Simulation summary

Q: What does r2SCAN meta-GGA give for the titanium tantalum aluminum carbide Ti2TaAlC2 (No. 186)?
A: The energy of formation is -0.87 eV/atom.

Q: What does HSE06 hybrid DFT give for Mg2Ca2AsSe2Cl (No. 44)?
A: The energy of formation is -1.60 eV/atom.

Task: estimate the r2SCAN meta-GGA result for Hg3S2Te (No. 160).
Answer: energy of formation -0.18 eV/atom

Task: estimate the DFT-LDA result for Cu2Sr2GeSi (No. 99).
Answer: energy of formation -0.42 eV/atom

Task: estimate the optB86b-vdW result for HgCd4S3Te2 (No. 160) (remark: doubtful: it includes the strain energy of another functional's geometry).
Answer: energy of formation -0.43 eV/atom

Task: estimate the r2SCAN meta-GGA result for Li2SrBr4 (C2/m).
Answer: energy of formation -2.11 eV/atom

Q: What does DFT (PBEsol) give for Li2CdPbO4 (I-42m)?
A: The energy of formation is -1.34 eV/atom.

Task: estimate the r2SCAN+rVV10 result for WTe3Se8 (No. 166).
Answer: energy of formation -0.05 eV/atom

Q: What does DFT (PBEsol) give for GeSiO4 (No. 20)?
A: The energy of formation is -2.24 eV/atom.

Q: What does r2SCAN meta-GGA give for WNbCN (No. 31)?
A: The energy of formation is -0.69 eV/atom.

Q: What does WC give for the silver mercury aluminum sulfide AgHg2AlS4 (No. 121) (remark: doubtful: it includes the strain energy of another functional's geometry)?
A: The energy of formation is -0.54 eV/atom.

Task: estimate the DFT-LDA result for the Rb-Sr-Mg compound RbSrMg4 (No. 216).
Answer: energy of formation 0.05 eV/atom

Task: estimate the HSE06 hybrid DFT result for the Ir-Rh-Co compound Ir2RhCo2 (No. 63) (remark: doubtful: the cell isn't fully relaxed).
Answer: energy of formation -0.06 eV/atom

Task: estimate the r2SCAN meta-GGA result for CaCu2SiSe4 (I-42m).
Answer: energy of formation -0.80 eV/atom

Task: estimate the r2SCAN+SOC result for the Au-Sn compound Au3Sn (No. 59) (remark: doubtful: it includes the strain energy of another functional's geometry).
Answer: energy of formation 0.00 eV/atom

Q: What does optB86b-vdW give for the Ti-Nb-Cu compound Ti3NbCu2 (No. 123) (remark: doubtful: it includes the strain energy of another functional's geometry)?
A: The energy of formation is -0.01 eV/atom.

Task: estimate the r2SCAN+rVV10 result for the vanadium germanide VGe2 (No. 180) (remark: doubtful: it includes the strain energy of another functional's geometry).
Answer: energy of formation -0.18 eV/atom

Q: What does DFT (PBEsol) give for SnGeSi2O8 (No. 10)?
A: The energy of formation is -2.21 eV/atom.

Q: What does HSE06 hybrid DFT give for the lanthanum magnesium zinc nitride La2MgZnN (No. 123)?
A: The energy of formation is -0.61 eV/atom.

Q: What does SevenNet-0 (machine-learned potential) give for KAlO2 (P-3m1)?
A: The energy of formation is -2.35 eV/atom.
Experimentally, KAlO2 (Pbca) has a formation enthalpy of -1141 kJ/mol (298 K).

Task: estimate the PET-MAD-S 1.6 (machine-learned potential) result for InAlAg2MgSr (No. 12).
Answer: energy of formation -0.29 eV/atom

Task: estimate the rVV10 result for Ti3S4Te2 (No. 156).
Answer: energy of formation -1.18 eV/atom

Task: estimate the DFT (PBEsol) result for the zinc cadmium sulfide Zn4CdS5 (No. 119).
Answer: energy of formation -0.78 eV/atom

Task: estimate the DFT-LDA result for Y2ScCu2AgO6 (C2) (remark: doubtful: it includes the strain energy of another functional's geometry).
Answer: energy of formation -2.61 eV/atom

Q: What does r2SCAN meta-GGA give for MoTi2C2Si (No. 186)?
A: The energy of formation is -0.75 eV/atom.

Q: What does r2SCAN meta-GGA give for the Mg-Y compound Mg2Y (No. 139)?
A: The energy of formation is -0.07 eV/atom.
In experiments on Mg2Y (P63/mmc), the formation enthalpy is -42.61 kJ/mol (calorimetry).

Task: estimate the rev-vdW-DF2 result for the Co-Al compound Co2Al3 (No. 139).
Answer: energy of formation -0.50 eV/atom

Q: What does HSE06 hybrid DFT give for In2Ga2Sb3As (P3m1)?
A: The energy of formation is -0.20 eV/atom.

Q: What does WC give for CaAl2As2 (R-3m)?
A: The energy of formation is -0.72 eV/atom.

Task: estimate the MS-PBEl result for CoRh2In (Fm-3m) (remark: doubtful: it includes the strain energy of another functional's geometry).
Answer: energy of formation -0.17 eV/atom

Q: What does PET-OMat-S (machine-learned potential) give for CaGeN2 (No. 122)?
A: The energy of formation is -0.69 eV/atom.

Task: estimate the RPA@PBEsol result for inverse Heusler NiFe2Si (remark: doubtful: it includes the strain energy of another functional's geometry).
Answer: energy of formation -0.24 eV/atom